Relaxed structures from a DFT study of Ni on Cd's site in CdS (P63mc)

They can include metastable forms and reference structures, such as a clean host or a free molecule. Learned potentials proposed many of the starting structures, and made any amorphous part.

A periodic cell (23 Cd, 1 Ni and 24 S atoms, charge -2, net moment 2 μB), relaxed in DD-RSH-CAM:
48
Lattice="8.2872 0 -6.7361 -4.1436 7.1769 -6.7361 4.1436 7.1769 6.7361" pbc="T T T"
Cd 6.171 8.403 -10.15
Cd 4.16 4.784 -10.111
S 4.125 4.761 -7.567
S 6.196 8.337 -7.588
S 2.052 8.359 -7.591
Cd 6.258 5.912 -6.775
Cd -2.097 6.03 -6.733
Cd 2.054 5.964 -6.742
Cd 4.13 9.539 -6.731
Cd 8.266 9.542 -6.745
S 8.299 2.385 -4.361
S 4.139 2.379 -4.183
S -2.039 5.972 -4.181
S 2.072 5.965 -4.195
S 6.235 5.974 -4.215
S 0.013 9.568 -4.205
S 4.154 9.561 -4.188
S 8.312 9.557 -4.198
S 6.225 13.152 -4.21
Cd 6.28 1.225 -3.418
Cd 8.302 4.707 -3.412
Cd 4.164 4.781 -3.369
Cd 2.071 8.358 -3.362
Cd 6.241 8.357 -3.368
Cd 0.014 11.964 -3.367
Cd 4.159 11.966 -3.357
Cd 2.071 1.205 -3.273
Cd 0.014 4.757 -3.283
Cd 10.38 8.372 -3.279
S 1.954 1.239 -0.759
S -0.006 4.628 -0.766
S 4.14 4.772 -0.826
S 8.288 4.757 -0.85
S 2.054 8.325 -0.823
S 6.219 8.361 -0.827
S 10.45 8.418 -0.765
S -0.006 11.939 -0.824
S 4.112 11.943 -0.818
Ni -0.005 2.367 -0.039
Cd 4.079 2.353 -0.026
Cd 2.01 5.904 0.005
Cd 6.221 5.961 0.002
Cd 10.351 6.023 -0.034
Cd 4.125 9.538 0.004
Cd 8.334 9.527 0
S 6.234 5.995 2.546
S 4.152 9.557 2.537
S 2.078 5.988 2.554

A periodic cell (23 Cd, 1 Ni and 24 S atoms, charge +3, net moment 1 μB), relaxed in DD-RSH-CAM:
48
Lattice="8.2872 0 -6.7361 -4.1436 7.1769 -6.7361 4.1436 7.1769 6.7361" pbc="T T T"
Cd 4.183 4.762 -10.022
Cd 1.718 8.159 -9.996
S 2.118 8.356 -7.584
S 4.153 4.775 -7.522
S 6.266 8.371 -7.478
Cd 2.091 5.986 -6.683
Cd 6.188 5.958 -6.682
Cd 4.161 9.532 -6.743
Cd 0.097 9.566 -6.703
Cd 8.325 9.595 -6.63
Cd 6.152 12.865 -6.603
S 7.329 1.816 -6.112
S 4.162 2.471 -4.192
S -2.108 6.009 -4.195
S 6.181 5.987 -4.176
S 2.115 6.061 -4.171
S 0.053 9.626 -4.183
S 4.172 9.595 -4.23
S 8.319 9.55 -4.093
S 6.239 13.083 -4.137
Cd 0.031 4.896 -3.445
Cd 6.184 8.4 -3.372
Cd 4.121 4.838 -3.265
Cd 2.144 8.435 -3.327
Cd 4.15 11.909 -3.283
Cd 0.066 11.982 -3.284
Cd 8.312 5.34 -3.204
Cd -1.588 8.156 -3.14
S 2.198 1.172 -0.865
S 0.023 4.91 -0.877
S 8.215 4.747 -0.826
S 4.112 4.767 -0.766
S 6.151 8.309 -0.835
S 10.237 8.283 -0.752
S 2.083 8.443 -0.79
S -0.013 11.972 -0.774
S 4.164 11.987 -0.765
Ni 0.651 2.774 -0.668
Cd 2.109 6.077 -0.002
Cd 4.155 9.602 0.036
Cd 2.068 13.141 0.016
Cd 6.158 5.954 0.077
Cd 8.004 9.648 0.072
S 2.16 6.012 2.559
S 6.266 5.958 2.583
S 4.261 9.643 2.617
Cd 2.191 8.444 3.177
Cd 6.296 8.331 3.323

A periodic cell (23 Cd, 1 Ni and 24 S atoms, charge +4, net moment 2 μB), relaxed in DD-RSH-CAM:
48
Lattice="8.2872 0 -6.7361 -4.1436 7.1769 -6.7361 4.1436 7.1769 6.7361" pbc="T T T"
S 4.132 4.785 -7.575
S 6.222 8.346 -7.571
S 2.051 8.388 -7.576
Cd 6.251 5.932 -6.769
Cd 4.213 2.387 -6.739
Ni 8.291 2.418 -6.668
Cd -2.1 6.041 -6.742
Cd 2.068 5.993 -6.743
Cd 4.149 9.573 -6.749
S 8.287 2.376 -4.274
S 4.128 2.38 -4.194
S -2.07 5.973 -4.199
S 2.058 5.972 -4.202
S 6.216 5.966 -4.223
S -0.005 9.565 -4.22
S 4.143 9.567 -4.204
S 8.301 9.558 -4.194
S 6.213 13.154 -4.22
Cd 6.215 1.191 -3.384
Cd -0.008 4.751 -3.362
Cd 4.136 4.778 -3.378
Cd 8.284 4.763 -3.386
Cd -2.075 8.371 -3.376
Cd 2.061 8.367 -3.381
Cd 6.216 8.355 -3.382
Cd 4.135 11.963 -3.384
Cd 8.275 11.953 -3.378
Cd 2.036 1.21 -3.341
S 1.91 1.286 -0.79
S 0.008 4.626 -0.812
S 4.156 4.793 -0.838
S 8.317 4.799 -0.842
S 2.07 8.342 -0.84
S 6.253 8.39 -0.841
S 10.522 8.468 -0.792
S 0.007 11.949 -0.841
S 4.114 11.991 -0.839
Cd 4.153 9.573 -0.056
Cd 4.091 2.388 -0.035
Cd 2.05 5.937 -0.007
Cd 6.237 5.992 -0.005
Cd 10.393 6.037 -0.032
Cd 0.012 9.555 0.002
S 2.066 5.994 2.54
S 6.206 5.997 2.54
S 4.139 9.567 2.486
Cd 4.134 4.775 3.355
Cd 2.096 8.382 3.395

A periodic cell (24 Cd and 24 S atoms), relaxed in DD-RSH-CAM with forces of up to 0.18 eV/Å left:
48
Lattice="8.2872 0 -6.7361 -4.1436 7.1769 -6.7361 4.1436 7.1769 6.7361" pbc="T T T"
Cd 4.162 4.782 -10.103
Cd 2.109 8.381 -10.109
S 4.154 4.774 -7.563
S 2.084 8.37 -7.566
S 6.232 8.361 -7.56
Cd 4.163 2.38 -6.734
Cd 2.082 5.975 -6.738
Cd 6.224 5.965 -6.731
Cd 0.012 9.563 -6.736
Cd 4.16 9.56 -6.731
Cd 6.228 13.151 -6.735
S 4.168 2.389 -4.192
S 8.328 2.385 -4.19
S -2.052 5.98 -4.193
S 2.093 5.982 -4.199
S 6.236 5.975 -4.195
S 0.026 9.564 -4.196
S 4.172 9.571 -4.191
S 8.316 9.566 -4.193
S 6.237 13.163 -4.195
Cd 2.096 1.196 -3.362
Cd 0.022 4.789 -3.357
Cd 4.161 4.782 -3.364
Cd 8.31 4.781 -3.362
Cd -2.056 8.38 -3.364
Cd 2.102 8.373 -3.364
Cd 6.244 8.367 -3.367
Cd 0.018 11.957 -3.369
Cd 4.164 11.968 -3.369
S 2.094 1.187 -0.831
S 0.01 4.779 -0.823
S 4.146 4.77 -0.831
S 8.298 4.778 -0.823
S 2.094 8.365 -0.825
S 6.231 8.364 -0.827
S 10.384 8.37 -0.824
S 0.009 11.948 -0.83
S 4.153 11.959 -0.83
Cd 0.029 2.386 0.005
Cd 2.083 5.971 0.001
Cd 6.216 5.967 -0.002
Cd 0.019 9.555 0.004
Cd 4.164 9.566 0.002
Cd 2.078 13.147 0.002
S 2.091 5.985 2.542
S 6.233 5.983 2.54
S 4.171 9.574 2.541
Cd 2.105 8.375 3.377

A periodic cell (23 Cd, 1 Ni and 24 S atoms, charge +1, net moment 3 μB), relaxed in DD-RSH-CAM:
48
Lattice="8.2872 0 -6.7361 -4.1436 7.1769 -6.7361 4.1436 7.1769 6.7361" pbc="T T T"
S 4.129 4.778 -7.568
S 6.215 8.344 -7.601
S 2.054 8.389 -7.604
Ni 8.246 2.363 -6.754
Cd 6.248 5.934 -6.77
Cd 4.156 2.391 -6.721
Cd -2.091 6.03 -6.718
Cd 2.058 5.996 -6.744
Cd 4.147 9.554 -6.74
S 8.304 2.398 -4.371
S 4.139 2.39 -4.183
S -2.051 5.974 -4.174
S 2.055 5.974 -4.201
S 6.223 5.979 -4.223
S 0.013 9.572 -4.218
S 4.148 9.578 -4.201
S 8.301 9.566 -4.211
S 6.228 13.166 -4.225
Cd 6.262 1.219 -3.418
Cd 4.146 4.797 -3.38
Cd 8.291 4.755 -3.417
Cd -2.088 8.392 -3.413
Cd 2.075 8.366 -3.372
Cd 6.228 8.37 -3.382
Cd 0.011 11.958 -3.372
Cd 4.151 11.979 -3.376
Cd 8.288 11.956 -3.374
Cd 2.058 1.211 -3.304
Cd 0.01 4.753 -3.31
S 8.288 4.767 -0.867
S 1.944 1.275 -0.763
S 0.016 4.625 -0.768
S 4.159 4.798 -0.839
S 2.062 8.331 -0.833
S 6.218 8.385 -0.843
S 10.419 8.419 -0.796
S 0.002 11.962 -0.832
S 4.115 11.986 -0.839
Cd 4.111 2.398 -0.026
Cd 2.06 5.934 0.016
Cd 6.238 5.992 0
Cd 10.359 5.995 -0.032
Cd -0.002 9.556 -0.014
Cd 4.132 9.576 -0.028
S 6.218 6.007 2.542
S 4.15 9.564 2.518
S 2.083 5.998 2.552
Cd 2.088 8.39 3.395
